In experiments on SiBr4 (P21/c), the volume is 33.91 Å³/atom (147 K, diffraction).
Q: What does rev-vdW-DF2 give for monoclinic SiBr₄ (C2/c, monoclinic)?
A: The volume is 33.1 Å³ per atom.

Q: What does DFT-r2SCAN give for cubic TiCu₃ (Pm3̄m, cubic)?
A: The energy of formation is 0.12 eV per atom.

Q: What does r2SCAN+D3(BJ) give for orthorhombic CTe₂ (Pbcn, orthorhombic) (-1.6% biaxial strain in the (001) plane) (remark: doubtful)?
A: The mean electron mass is 0.63 electron masses.

Q: What does DFT-r2SCAN give for monoclinic Ga₃InN₂As₂ (Pm, monoclinic)?
A: The volume is 17.3 Å³ per atom.

Task: estimate the DFT-HSE06 result for cubic Sr₂RuBiO₆ (Fm3̄m, cubic).
Answer: energy of formation -1.81 eV per atom

Q: What does DFT-PBEsol give for orthorhombic ZrCoNiZn (F222, orthorhombic) (+3% biaxial strain in the (110) plane, other dimensions held) (remark: doubtful: it relaxed to a cell whose proportions differ from the given one's by over 8%)?
A: The calculated band gap is 0.00 eV.

Q: What does TM give for trigonal AuPbBi (P3m1, trigonal)?
A: The density of states within about 0.2 eV of the Fermi level is 0.436 states/eV per atom and the mean Fermi velocity is 8.662 10⁵ m/s.

Q: What does PET-OMat-S (machine-learned potential) give for orthorhombic Co₃PdNi₄ (Pmm2, orthorhombic)?
A: The energy of formation is 0.03 eV per atom.

Q: What does SevenNet-0 (machine-learned potential) give for La5As4Bi (I4/mmm)?
A: The bulk modulus is 59 GPa.

Q: What does DFT-PBEsol give for rhombohedral NiZnCl₆ (R3̄, rhombohedral)?
A: The mean electron mass is 1.11 electron masses.

Q: What does DFT-r2SCAN give for monoclinic Ta₂Nb₂CN₃ (Cm, monoclinic) (-3% uniaxial strain along [100])?
A: The calculated band gap is 0.00 eV.

Task: estimate the MACE-MPA-0 (machine-learned potential) result for monoclinic PdCo₂Sn₄ (C2/m, monoclinic).
Answer: shear modulus (Hill average) 45.70 GPa, Young's modulus (Hill average) 119.0 GPa, Poisson's ratio (Hill average) 0.302, longitudinal speed of sound in a polycrystal 4.284 km/s, transverse speed of sound in a polycrystal 2.281 km/s and elastic Debye temperature 284.9 K

Q: What does MACE-MPA-0 (machine-learned potential) give for tetragonal HfCo₂Ni₂Ga₃ (P4̄m2, tetragonal) (remark: without LO-TO splitting)?
A: The top optical phonon is 230 cm⁻¹.

Q: What does DFT-HSE06 give for trigonal SrMg₂Sb₂O₈ (P3̄, trigonal) (on the lattice of SrMg2P2O8)?
A: The calculated smallest direct gap is 4.801 eV.

Q: What does MACE-MPA-0 (machine-learned potential) give for tetragonal Hf₂Ge (I4/mcm, tetragonal) (+3% uniaxial strain along [110])?
A: The volume is 19.6 Å³ per atom.

Task: estimate the DFT-r2SCAN result for CsRbNaYCl6 (F-43m) (-2.4% biaxial strain in the (001) plane) (remark: doubtful).
Answer: hole mass (harmonic mean over directions) 1.651 m_e

Experiment gives C6H16O4P2 (P-1) a = 5.109, b = 6.242, c = 8.88 Å (single crystal, 294.2 K, single-crystal X-ray diffraction, on the paper's own axes).
Q: What does rVV10 give for triclinic C₆H₁₆O₄P₂ (P1̄, triclinic)?
A: The lattice constant a is 4.891 Å, the lattice constant b is 6.289 Å, the lattice constant c is 8.833 Å, the density is 1.451 g/cm³ and the mean distance to the nearest neighbour is 1.127 Å.

Task: estimate the r2SCAN+rVV10 result for Nb5Ni2 (I4/mmm) (at 4 GPa).
Answer: density of states within about 0.2 eV of the Fermi level 0.954 states/eV per atom

Q: What does PET-OMat-S (machine-learned potential) give for orthorhombic Nb₂Pd₂GeSi (Pmc2₁, orthorhombic)?
A: The volume is 15.7 Å³ per atom.

Task: estimate the DFT-r2SCAN result for BaCuAs (I41md) (remark: doubtful: the gap is so narrow that the bands may be inverted).
Answer: hole mass (harmonic mean over directions) 0.373 m_e

Experiment gives unstrained SiO2 (phase not stated) a band gap of 9.0 eV (300 K).
Q: What does DFT-r2SCAN give for cubic SiO₂ (Ia3̄d, cubic) (-0.75% biaxial strain in the (111) plane)?
A: The calculated band gap is 6.44 eV.

Q: What does HLE17 give for trigonal CsAgRuCl₆ (P312, trigonal) (remark: doubtful: the cells may be in different spin or electronic states, so their differences needn't come from the stated change)?
A: The largest spin moment on one atom is 1.494 μB.

Task: estimate the DFT-PBEsol result for trigonal SrRuCoO₆ (P3̄1m, trigonal).
Answer: volume 12.8 Å³ per atom

Q: What does DFT-HSE06 give for trigonal HgMgTe₂ (P3m1, trigonal) (remark: doubtful: it includes the strain energy of another functional's geometry)?
A: The energy of formation is -0.64 eV per atom.